Mg3CdTe4 in P-43m, cubic by PBEsol → bulk modulus 38 GPa
cubic diamond (C), -0.5% biaxial strain in the (111) plane by r²SCAN+D3(BJ) (remark: without LO-TO splitting) → highest zone-center phonon frequency 1349 cm⁻¹ [experiment: unstrained C (diamond, Fd-3m): highest zone-centre phonon = 1332 cm⁻¹ (single crystal, T2g, Raman)]
NbSiP in P4/nmm, tetragonal by PBEsol → formation energy -0.78 eV per atom
Ta5Al2C3 in R-3m, rhombohedral by PET-OMat-S (machine-learned potential) → elastic constant C44 149.9 GPa, Poisson's ratio (Hill average) 0.247, longitudinal speed of sound in a polycrystal 5.582 km/s, transverse speed of sound in a polycrystal 3.236 km/s, elastic Debye temperature 444.8 K
CrNiP2 in P-3m1, trigonal by PBE → density of states within about 0.2 eV of the Fermi level 0.512 states/eV per atom, mean Fermi velocity 2.833 10⁵ m/s
InAlSb2 in P3m1 by PBEsol → elastic Debye temperature 231.6 K
WMoS3Se in P3m1, trigonal, -0.8% biaxial strain in the (0001) plane by PBE+D3(BJ) → volume 17.7 Å³ per atom
β-GaSe by LDA (remark: doubtful) → mean electron effective mass 0.10 electron masses [experiment: electron mass = 1.6 m_e (hexagonal, along c)]
ZnSe in P4/nmm, +3% biaxial strain in the (001) plane, other dimensions held by PBEsol+D3(BJ)-ATM (remark: without LO-TO splitting) → highest zone-center phonon frequency 232 cm⁻¹ [experiment: unstrained ZnSe (zinc blende, F-43m): highest zone-centre phonon = 205 cm⁻¹ (powder, 300 K, Raman scattering)]
6H-GeC, started as P63mc by LDA → volume 11.9 Å³ per atom
TaTiC2 in R-3m, +2.4% uniaxial strain along [1-100] by PW91 → calculated band gap 0.00 eV
rock-salt CdS, started as Pmmn by PET-OMAD-S+D3(BJ) (machine-learned potential) → volume 19.0 Å³ per atom [experiment: CdS (F-43m): volume = 24.81 Å³/atom (diffraction)]
TaV3O8 in Amm2, orthorhombic, -0.5% uniaxial strain along [010] by MACE-MPA-0 (machine-learned potential) → volume 13.1 Å³ per atom
zircon-type BTaO4 by r2SCAN → static dielectric constant 14.3
MgPbO2 in P4mm, tetragonal by LAK → calculated smallest direct gap 2.041 eV
Pb3HfSn2O9 in Cmmm, orthorhombic, on the lattice of Pb3HfTi2O9 by PBEsol (remark: doubtful) → hole mass (harmonic mean over directions) 0.509 m_e
Zr3N4 in I-43d, cubic by r2SCAN → density 4.926 g/cm³, mean distance to the nearest neighbour 2.075 Å, lattice constant a 7.632 Å, mean distance from the Zr site to its 4 nearest neighbours 2.075 Å [experiment: Zr3N4 (phase not stated): density = 5.9 g/cm³]
CaMg2Sb2 in P-3m1, trigonal, +2.4% biaxial strain in the (10-10) plane by PBE0@PBE → calculated band gap 1.89 eV
VCo2Pb in Fm-3m by PBE → density of states within about 0.2 eV of the Fermi level 0.986 states/eV per atom, mean Fermi velocity 1.470 10⁵ m/s, spin polarisation near the Fermi level 90.35 %, largest spin moment on one atom 1.023 μB
MgGaAlO4 in Imma, orthorhombic by AM05 → mean electron effective mass 0.32 electron masses
Au3Sn2Sb2 in Cm, monoclinic by LAK → density of states within about 0.2 eV of the Fermi level 0.368 states/eV per atom
CeNiSn in Pnma, started as Pna21 by LDA (remark: doubtful: it includes the strain energy of another functional's geometry) → energy relative to the P63/mmc structure -71.03 meV/atom
AlB2-type HfB2 in P6/mmm by PBE (remark: without LO-TO splitting) → highest zone-center phonon frequency 804 cm⁻¹
LaBiAl2O6 in I-42m, tetragonal, +1.5% uniaxial strain along [100] by r2SCAN → calculated band gap 3.04 eV
cubic BaSnO3 in Pm-3m, cubic, -1.5% uniaxial strain along [110] by PET-OMat-S (machine-learned potential) → volume 14.6 Å³ per atom [experiment: unstrained BaSnO3 (Pm-3m): volume = 13.87 Å³/atom (diffraction)]
WNbS2Te2, free-standing 2D crystal by PBEsol → lowest optical phonon at the zone centre (negative if imaginary) 85.11 cm⁻¹
WReO6 in P4/mmm by PBEsol (remark: doubtful) → formation energy -1.92 eV per atom
diamond-cubic Ge by PET-MAD-S 1.6 (machine-learned potential) → shear modulus (Hill average) 35.91 GPa, Young's modulus (Hill average) 89.77 GPa, elastic constant C11 95.18 GPa, elastic constant C12 42.14 GPa, elastic constant C44 43.99 GPa, Poisson's ratio (Hill average) 0.250 [experiment: shear modulus = 53.82 GPa (298 K, quasi-isotropic), Young's modulus = 130 GPa, C11 = 129 GPa (diamond), C12 = 48.3 GPa (single crystal, 300 K), C44 = 67.1 GPa (diamond structure), Poisson's ratio = 0.279]
Ruddlesden–Popper Sr4V3O10, +0.5% biaxial strain in the (001) plane by SevenNet-l3i5 (machine-learned potential) → volume 12.9 Å³ per atom
RbPdIn in F-43m, cubic, at 1.5 GPa by MS2 → density of states within about 0.2 eV of the Fermi level 0.525 states/eV per atom, mean Fermi velocity 4.500 10⁵ m/s
Ce2YScO6 in P3m1, trigonal by SevenNet-0 (machine-learned potential) → volume 14.1 Å³ per atom
ZrWSi2 in P-6m2 by PBE → lowest optical phonon at the zone centre (negative if imaginary) 141.9 cm⁻¹